Rb3CrO8 (I-42m): theory against experiment

### Highest zone-center phonon (calculated without LO-TO splitting)
| source | value | notes |
|---|---|---|
| SevenNet-0+D3(BJ) (machine-learned potential) | 893.8 cm⁻¹ | calculated |
| measured | 916 cm⁻¹ | powder, room-temperature Raman |

### Lattice constant a
| source | value | notes |
|---|---|---|
| HSE06 | 7.005 Å | calculated |
| PBEsol | 6.945 Å | calculated |
| measured | 6.982 Å | powder X-ray diffraction |

### Lattice constant c
| source | value | notes |
|---|---|---|
| HSE06 | 7.954 Å | calculated |
| PBEsol | 7.771 Å | calculated |
| measured | 7.827 Å | powder X-ray diffraction |